Tl3VS4 [I-43m]
functional: DFT (r2SCAN)
volume: 27 Å³ per atom
expt.: volume 26.41 Å³/atom (diffraction)

rhombohedral Al7As5Sb2 [R3m, rhombohedral], under 6 GPa pressure
functional: GFN1-xTB (tight binding)
volume: 21 Å³ per atom

LaIrSiC [P4/nmm]
functional: DFT-LDA
volume: 17 Å³ per atom

tetragonal ZnAlBSe4 [I-4, tetragonal]
functional: SevenNet-0 (machine-learned potential)
volume: 23 Å³ per atom

V2Pd [Fmmm]
functional: optB88-vdW
volume: 14 Å³ per atom

triclinic Na2BeGeSe3S [P1, triclinic]
functional: PET-MAD-S 1.6 (machine-learned potential)
volume: 23 Å³ per atom

cubic Nb3CrC4 [Pm-3m, cubic]
functional: DFT (r2SCAN)
volume: 11 Å³ per atom

rhombohedral HfCoNiSi3 [R3m, rhombohedral], biaxial ε∥ = -0.5%, (0001) plane
functional: DFT-LDA
volume: 14 Å³ per atom

trigonal NbReSeTe3 [P3m1, trigonal]
functional: vdW-DF-C09
volume: 24 Å³ per atom

monoclinic diiron boride [C2/m, monoclinic]
functional: DFT (PBEsol)
volume: 9 Å³ per atom
expt.: Fe2B (I4/mcm): volume 9.24 Å³/atom (diffraction)

orthorhombic nickel monosilicide [Pmmn, orthorhombic]
functional: DFT (PBEsol)
volume: 11 Å³ per atom
expt.: NiSi (Pnma): volume 12.15 Å³/atom (diffraction)

tetragonal Sr2IrAuC [P4/mmm, tetragonal]
functional: DFT (r2SCAN)
volume: 23 Å³ per atom

BaLa2YRu [P4/mmm]
functional: DFT (PBEsol)
volume: 34 Å³ per atom

cubic lithium oxide [Fm-3m, cubic], biaxial ε∥ = +1.6%, (110) plane
functional: PET-MAD-S 1.6+D3(BJ) (machine-learned potential)
volume: 8 Å³ per atom
expt.: unstrained Li2O (Fm-3m): volume 8.26 Å³/atom (diffraction)

rhombohedral Ba2La4SO7 [R3m, rhombohedral]
functional: GAM
volume: 22 Å³ per atom

trigonal ordered Zr0.5Hf0.5S1.5Te0.5 [P3m1, trigonal], biaxial ε∥ = -1%, (0001) plane
functional: r2SCAN+rVV10
volume: 25 Å³ per atom